formula	space group	system	theory	remark	result	measured
bismuth monotelluride	Fm-3m, no. 225	+1.5% (110) biaxial strain	DFT-PBE	-	lowest q = 0 optical phonon frequency ν_opt (minus sign if imaginary) 81.64 cm^-1	-
ordered Ge0.8Sn0.2	I-4m2, no. 119	-	DFT-PBE	-	E_form 0.04 eV per atom	-
Ag2AuCuIn12	Pmm2, no. 25	-	PET-OMat-S (machine-learned potential)	-	lowest q = 0 optical phonon frequency ν_opt (minus sign if imaginary) -27.91 cm^-1	-
AgAl2Cu	R3m, no. 160	+2% (11-20) biaxial strain, out-of-plane dimension fixed	DFT-PBE	-	avg. NN distance r_NN 2.695 Å; d_min(Cu–first shell) 2.576 Å; longest Cu bond length in the first coordination shell 2.929 Å	-
cubic columbium carbide	-	-	PW91	-	volume 11.5 Å^3/atom	volume = 11.16 Å³/atom (diffraction)
cubic rubidium tribromoplumbate	-	at the lattice parameters of CsPbBr3	MACE-MPA-0 (machine-learned potential)	-	Voigt–Reuss–Hill shear modulus 6.93 GPa; VRH-averaged elastic modulus E 18.58 GPa; elastic stiffness coefficient c11 42.01 GPa; elastic stiffness coefficient c12 8.07 GPa; elastic stiffness coefficient c44 3.42 GPa; ν_H 0.340	-
Fe3Li4O6	P1, no. 1	-	PBE+U	-	maximum local spin moment 4.230 μB	-
ordered In1.5Al0.5NP	P3m1, no. 156	-	DFT-PBEsol	-	calculated VBM–CBM gap 0.00 eV	-
rock-salt AlSb	Fm-3m	-	PET-MAD-S 1.6 (machine-learned potential)	-	Voigt–Reuss–Hill shear modulus 21.86 GPa; VRH-averaged elastic modulus E 58.17 GPa; elastic stiffness coefficient c11 132.4 GPa; elastic stiffness coefficient c12 19.73 GPa; elastic stiffness coefficient c44 10.15 GPa	AlSb (F-43m): Young's modulus = 83 GPa (polycrystal, 298 K); AlSb (zincblende, F-43m): shear modulus = 31.1 GPa (isotropic polycrystal average)
ordered Cd0.5Zn0.5Te	R3m, no. 160	-	PBE+D4	-	volume 31.7 Å^3/atom	-
vanadium disilicide	I4/mmm, no. 139	-	SCAN	-	electronic DOS in a window of about ±0.2 eV centered on the Fermi energy 0.391 states/eV per atom	-
Cd2SeTe	P-4m2	-2.4% biaxial strain in the (001) plane, other dimensions held	DFT-PBEsol	-	lowest q = 0 optical phonon frequency ν_opt (minus sign if imaginary) 22.62 cm^-1	-
h-BN	P63/mmc	at 4.5 GPa	DFT-PBE	-	CBM effective mass 0.41 m0	-
iron monoantimonide	P63/mmc, no. 194	ferromagnetic configuration	DFT-PBE	-	magnetic moment per atom 0.65 μB/atom	-
ordered Ba0.25Sr0.25Ca0.5TiO3	I4/mmm, no. 139	-	DFT-PBE	doubtful	directionally averaged hole effective mass (harmonic mean) 1.211 m0	-
Sr2NCl	R-3m	-	WC	-	calculated VBM–CBM gap 1.82 eV	-